Calculated properties

Formula & Space group & Case & observed & Method & Result \\
\hline
CaF2-type PtGa$_{2}$ & - & - & a = 5.92 Å (fluorite, 298 K) & DFT-PBEsol & lattice constant a 5.922 Å; density 10.70 g/cm³; mean distance to the nearest neighbour 2.564 Å; shortest distance from Pt to its first shell of neighbours 2.564 Å; longest distance from Pt to its first shell of neighbours 2.564 Å \\
hexagonal InGaO$_{3}$ & P6$_{3}$/mmc & P = 9 GPa & InGaO3 (P63/mmc) at ambient pressure: a = 3.31, c = 12.039 Å (diffraction) & DFT-PBEsol & lattice constant a 3.282 Å; lattice constant c 11.88 Å; density 6.970 g/cm³; mean distance to the nearest neighbour 1.962 Å; shortest distance from O to its first shell of neighbours 1.895 Å; longest distance from O to its first shell of neighbours 2.161 Å \\
Al1 Na1 Si1 & P4/nmm & -2% (001) biaxial strain & unstrained Al1 Na1 Si1 (P4/nmm): a = 4.135, c = 7.379 Å (diffraction) & DFT-PBEsol & lattice constant a 4.024 Å; lattice constant c 7.387 Å; density 2.167 g/cm³; mean distance to the nearest neighbour 2.716 Å; shortest distance from Na to its first shell of neighbours 3.062 Å; longest distance from Na to its first shell of neighbours 3.485 Å \\
tetragonal BaMoO$_{4}$ & - & - & a = 5.56, c = 12.76 Å (scheelite), density = 4.975 g/cm³ (298 K) & DFT-PBEsol & lattice constant a 5.576 Å; lattice constant c 12.61 Å; density 5.036 g/cm³; mean distance to the nearest neighbour 1.932 Å; mean distance from Ba to its 8 nearest neighbours 2.734 Å \\
Ga1 P1 & - & - & a = 5.45 Å (zincblende, 300 K), density = 4.13 g/cm³ (theoretical density) & DFT-PBEsol & lattice constant a 5.436 Å; density 4.163 g/cm³; mean distance to the nearest neighbour 2.354 Å; shortest distance from Ga to its first shell of neighbours 2.354 Å; longest distance from Ga to its first shell of neighbours 2.354 Å \\
L10 AuCu & P4/mmm & - & a = 2.8, c = 3.67 Å (diffraction); AuCu (tetra-auricupride, P4/mmm): density = 15.03 g/cm³ & DFT-r2SCAN & lattice constant a 2.852 Å; lattice constant c 3.574 Å; density 14.89 g/cm³; mean distance to the nearest neighbour 2.694 Å \\
Al2 As1 Ga1 P2 & P3m1 & +2% (0001) biaxial strain & - & DFT-PBEsol & lattice constant a 3.990 Å; lattice constant c 9.481 Å; density 3.311 g/cm³; mean distance to the nearest neighbour 2.391 Å; shortest distance from Al to its first shell of neighbours 2.368 Å; longest distance from Al to its first shell of neighbours 2.448 Å \\
As1 In3 P2 & P3m1 & - & - & DFT-PBEsol & lattice constant a 4.206 Å; lattice constant c 10.30 Å; density 5.063 g/cm³; mean distance to the nearest neighbour 2.559 Å \\
NaCl-type ScAs & - & - & a = 5.487 Å (NaCl type) & DFT-PBEsol & lattice constant a 5.413 Å; density 5.021 g/cm³; mean distance to the nearest neighbour 2.706 Å; mean distance from As to its 6 nearest neighbours 2.706 Å \\
Nb2C & P-3m1 & - & a = 3.128, c = 4.974 Å (Mo2C type, pseudohexagonal), density = 7.85 g/cm³ (Mo2C type, x-ray) & DFT-PBEsol & lattice constant a 3.110 Å; lattice constant c 4.947 Å; density 7.927 g/cm³; mean distance to the nearest neighbour 2.180 Å; shortest distance from Nb to its first shell of neighbours 2.180 Å; longest distance from Nb to its first shell of neighbours 2.180 Å \\
Ta & Im-3m & P = 16 GPa & Ta (bcc, Im-3m) at ambient pressure: a = 3.3 Å (298 K); Ta (cubic, Im-3m) at ambient pressure: density = 16.6 g/cm³ & DFT-PBEsol & lattice constant a 3.208 Å; density 18.19 g/cm³; mean distance to the nearest neighbour 2.779 Å; shortest distance from Ta to its first shell of neighbours 2.779 Å; longest distance from Ta to its first shell of neighbours 2.779 Å; change in volume -6.662 % \\
rocksalt CsH & Fm-3m & - & a = 6.39 Å (rock salt), density = 3.42 g/cm³ (rock salt, direct determination) & DFT-PBEsol & lattice constant a 6.247 Å; density 3.649 g/cm³; mean distance to the nearest neighbour 3.123 Å \\
N3 Nb1 Ta2 & P-62m & - & - & DFT-PBEsol & lattice constant a 5.184 Å; lattice constant c 2.890 Å; density 12.27 g/cm³; mean distance to the nearest neighbour 2.083 Å \\
ordered Hf$_{0.5}$Zr$_{0.5}$C & I4$_{1}$/amd & - & - & DFT-PBEsol & lattice constant a 4.637 Å; lattice constant c 9.277 Å; density 9.779 g/cm³; mean distance to the nearest neighbour 2.310 Å \\
rocksalt KF & - & - & a = 5.33 Å, density = 2.48 g/cm³ (cubic, 298 K) & DFT-PBEsol & lattice constant a 5.292 Å; density 2.604 g/cm³; mean distance to the nearest neighbour 2.646 Å; mean distance from K to its 6 nearest neighbours 2.646 Å \\
rocksalt PbTe & Fm-3m & - & a = 6.5 Å (cubic), density = 8.16 g/cm³ (given as specific gravity) & DFT-PBEsol & lattice constant a 6.442 Å; density 8.318 g/cm³; mean distance to the nearest neighbour 3.221 Å; mean distance from Pb to its 6 nearest neighbours 3.221 Å \\
MgZnO2 & P3m1 & - & - & DFT-PBEsol & lattice constant a 3.266 Å; lattice constant c 5.125 Å; density 4.269 g/cm³; mean distance to the nearest neighbour 1.972 Å; shortest distance from Mg to its first shell of neighbours 1.964 Å; longest distance from Mg to its first shell of neighbours 1.989 Å \\
cubic Laves phase LaAl$_{2}$ & Fd-3m & - & a = 8.16 Å (C15 (Cu2Mg type)), density = 4.74 g/cm³ (X-ray density) & DFT-PBEsol & lattice constant a 8.062 Å; density 4.889 g/cm³; mean distance to the nearest neighbour 3.014 Å \\
rocksalt NbC & Fm-3m & P = 7.5 GPa & NbC (Fm-3m) at ambient pressure: density = 7780 kg/m³ (298 K); NbC (fcc, Fm-3m) at ambient pressure: a = 4.47 Å (298 K) & DFT-PBEsol & lattice constant a 4.415 Å; density 8.097 g/cm³; mean distance to the nearest neighbour 2.208 Å; shortest distance from C to its first shell of neighbours 2.208 Å; longest distance from C to its first shell of neighbours 2.208 Å; change in volume -2.211 % \\
B19 MoPt & - & - & a = 4.475, b = 2.729, c = 4.914 Å (on the paper's own axes); MoPt (phase not stated): density = 15.7 g/cm³ (approximate) & DFT-PBEsol & lattice constant a 4.454 Å; lattice constant b 2.718 Å; lattice constant c 4.914 Å; density 16.24 g/cm³; mean distance to the nearest neighbour 2.718 Å \\
tetragonal BaO$_{2}$ & - & -1.2% (001) biaxial strain & unstrained BaO2 (I4/mmm): a = 3.811, c = 6.822 Å (diffraction); unstrained BaO2 (tetragonal, I4/mmm): density = 5.43 g/cm³ & DFT-PBEsol & lattice constant a 3.728 Å; lattice constant c 6.796 Å; density 5.954 g/cm³; mean distance to the nearest neighbour 1.872 Å; longest distance from Ba to its first shell of neighbours 2.738 Å; strain normal to the (001) plane 0.652 % \\
rocksalt ZrC & Fm-3m & - & a = 4.703 Å (B1 (NaCl), 298 K), density = 6.66 g/cm³ (face-centred cubic, theoretical density) & DFT-PBEsol & lattice constant a 4.672 Å; density 6.726 g/cm³; mean distance to the nearest neighbour 2.336 Å \\
Be1 S3 Zn2 & P3m1 & - & - & DFT-PBEsol & lattice constant a 3.670 Å; lattice constant c 9.028 Å; density 3.721 g/cm³; mean distance to the nearest neighbour 2.205 Å; shortest distance from Zn to its first shell of neighbours 2.285 Å; longest distance from Zn to its first shell of neighbours 2.313 Å \\
Ba1 Sn1 & Cmcm & - & a = 5.31, b = 12.485, c = 4.65 Å (on the paper's own axes) & DFT-PBEsol & lattice constant a 5.263 Å; lattice constant b 12.49 Å; lattice constant c 4.629 Å; density 5.586 g/cm³; mean distance to the nearest neighbour 3.271 Å \\
ScAg2Al & Fm-3m & - & a = 6.564 Å (diffraction) & DFT-PBEsol & lattice constant a 6.511 Å; density 6.922 g/cm³; mean distance to the nearest neighbour 2.819 Å \\
alpha-quartz SiO$_{2}$ & - & +1% (0001) biaxial strain & unstrained SiO2 (alpha-quartz, P3121): a = 4.913, c = 5.405 Å (powder XRD); unstrained SiO2 (α-quartz (low quartz), P3121): density = 2.65 g/cm³ & DFT-PBEsol & lattice constant a 5.008 Å; lattice constant c 5.446 Å; density 2.530 g/cm³; mean distance to the nearest neighbour 1.621 Å; shortest distance from O to its first shell of neighbours 1.621 Å; longest distance from O to its first shell of neighbours 1.624 Å \\
Al1 Ru1 Ti1 W1 & F-43m & - & - & DFT-PBEsol & lattice constant a 6.143 Å; density 10.31 g/cm³; mean distance to the nearest neighbour 2.660 Å \\
rocksalt SnSb & Fm-3m & - & a = 6.142 Å (cubic B1), density = 6.94 g/cm³ (B1) & DFT-PBEsol & lattice constant a 6.087 Å; density 7.082 g/cm³; mean distance to the nearest neighbour 3.043 Å; mean distance from Sb to its 6 nearest neighbours 3.043 Å \\
RuIr & P-3m1 & - & - & DFT-PBEsol & lattice constant a 2.710 Å; lattice constant c 8.617 Å; density 17.77 g/cm³; mean distance to the nearest neighbour 2.628 Å \\
3C-SiC & - & - & a = 4.36 Å (3C, 298 K), density = 3.17 g/cm³ (β, fcc) & DFT-PBEsol & lattice constant a 4.359 Å; density 3.215 g/cm³; mean distance to the nearest neighbour 1.888 Å; shortest distance from Si to another atom 1.888 Å \\
Mg3 Sb2 & P-3m1 & P = 3 GPa & Mg3 Sb2 (P-3m1) at ambient pressure: density = 4.088 g/cm³ (298 K); Mg3 Sb2 (trigonal, P-3m1) at ambient pressure: a = 4.54, c = 7.23 Å & DFT-PBEsol & lattice constant a 4.472 Å; lattice constant c 7.028 Å; density 4.316 g/cm³; mean distance to the nearest neighbour 2.828 Å; shortest distance from Mg to its first shell of neighbours 2.782 Å; longest distance from Mg to its first shell of neighbours 3.178 Å \\
AuGa2 & Fm-3m & at 5 GPa & AuGa2 (C1 (fluorite or antifluorite type), Fm-3m) at ambient pressure: a = 6.06 Å & DFT-PBEsol & lattice constant a 5.985 Å; density 10.43 g/cm³; mean distance to the nearest neighbour 2.591 Å; shortest distance from Au to its first shell of neighbours 2.591 Å; longest distance from Au to its first shell of neighbours 2.591 Å; change in volume -4.890 % \\